First-principles data

## zinc telluride, uniaxial strain ∥ [111]: +3%, transverse dimensions constant
PBE results
energy relative to the unstrained cell: 5.958 meV/atom
uniaxial stress, positive in tension: 2.378 GPa

## Mo3Ag intermetallic in Pm-3m, No. 221
PBEsol results
elastic Debye temperature: 405.9 K

## Li3As in P63/mmc, +1% uniaxial strain along [0001]
PBEsol results
mean transverse strain: -0.032 %

## Al4Sb3As in P-43m, No. 215
GW (G0W0 from PBE) results
computed band gap: 1.4 eV

## tantalum niobium germanide TaNbGe in P3m1, No. 156
r2SCAN results
density of states within about 0.2 eV of the Fermi level: 0.435 states/eV per atom
mean Fermi velocity: 4.829 10⁵ m/s

## delafossite cuprous aluminate in R-3m, No. 166, ε_biax = +0.5% in the (0001) plane
rigid-ion Morse (force field) results
volume: 10 Å³ per atom
expt.: unstrained CuAlO2 (R-3m): volume = 10.04 Å³/atom (diffraction)

## lithium aluminum germanide LiAlGe in I4_1md, No. 109
PET-OMat-S (machine-learned potential) results
volume: 21 Å³ per atom
expt.: LiAlGe (F-43m): volume = 17.81 Å³/atom (293 K, diffraction)

## clausthalite (lead(II) selenide), (001)-plane biaxial strain: +2.25%, cell clamped out of plane
PBE results
electron effective mass: 0.13 electron masses
expt.: unstrained PbSe (Fm-3m): electron mass = 0.07 m_e (300 K)

## Al3PAs2 in P3m1, No. 156
PBEsol results
transverse speed of sound in a polycrystal: 3.555 km/s
elastic Debye temperature: 419.9 K

## potassium lithium selenide KLiSe in P4/nmm, No. 129
HSE06 results
computed band gap: 3.7 eV

## rock-salt HfC in Fm-3m
PBEsol results
density of states within about 0.4 eV of the Fermi level: 0.149 states/eV per atom
shear modulus (Hill average): 189.6 GPa
Young's modulus (Hill average): 455.6 GPa
elastic constant C11: 545.0 GPa
elastic constant C12: 109.3 GPa
elastic constant C44: 172.8 GPa
expt.: shear modulus = 186 GPa (average shear modulus), Young's modulus = 464 GPa, C11 = 500 GPa (B1 NaCl, 298 K), C12 = 114 GPa (B1 NaCl, 298 K), C44 = 180 GPa (B1 NaCl, 298 K)

## NiRuCu2 intermetallic in I4/mmm, No. 139
PBEsol results
computed band gap: 0.0 eV